How well do first-principles methods describe Rb2CoF4 (I4/mmm)?

Néel temperature
- calculated, r2SCAN+U: 50 K
- measured: 101 K (from the magnetic properties)

Lattice constant a
- calculated, DFT-r2SCAN: 4.13 Å
- measured: 4.135 Å (K2NiF4 type)

Lattice constant c
- calculated, DFT-r2SCAN: 13.62 Å
- measured: 13.67 Å (K2NiF4 type)